Calculated properties

PBE predicts that Rb₆PbO₅ (rubidium lead oxide) (#107) has an atomic volume of 22.4 Å3/atom.

PBEsol predicts that TaInO2 (P-6m2) has an atomic volume of 13.7 Å3/atom.

PET-OMAD-S+D3(BJ) (machine-learned potential) predicts that gamma-CuI (#216) has an atomic volume of 25.4 Å3/atom. When it is measured, the volume is 29.08 Å³/atom (diffraction).

SevenNet-l3i5 (machine-learned potential) predicts that K2BiPb3 (R-3m) has an atomic volume of 36.9 Å3/atom.

PBEsol predicts that D03 Fe3Ga (Fm-3m) has an atomic volume of 11.6 Å3/atom. When Fe3Ga (Pm-3m) is measured, the volume is 12.45 Å³/atom (diffraction).

PBE gives In2GaAlO6 (Cm) an atomic volume of 12.2 Å3/atom.

GFN1-xTB (tight binding) gives CoNi2Si6 (I4/mmm) (-1% biaxial strain in the (110) plane) (remark: doubtful: it relaxed to a cell whose proportions differ from the given one's by over 8%) an atomic volume of 14.5 Å3/atom.

PBE gives YCuOS (#25) an atomic volume of 17.4 Å3/atom.

SevenNet-l3i5+D3(BJ) (machine-learned potential) gives GeSi3O8 (C2) (+2.4% uniaxial strain along [010]) an atomic volume of 14.3 Å3/atom.

r²SCAN predicts that In4P3As (Pm) has an atomic volume of 26.4 Å3/atom.

PET-OMat-S (machine-learned potential) predicts that Sc₃AlSi (scandium aluminum silicide) (#221) has an atomic volume of 24.7 Å3/atom.

PET-OMat-S (machine-learned potential) predicts that PtZn2 (Fm-3m) has an atomic volume of 17.8 Å3/atom.

rev-vdW-DF2 gives Si₄C₃Ge (#160) an atomic volume of 13.4 Å3/atom.

revPBE gives V₂CSi (#166) an atomic volume of 11.8 Å3/atom.

PBEsol predicts that WZr₇N₈ (tungsten zirconium nitride) (#164) has an atomic volume of 11.9 Å3/atom.

LDA predicts that Ti₃AlN₄ (titanium aluminum nitride) (#166) has an atomic volume of 8.9 Å3/atom.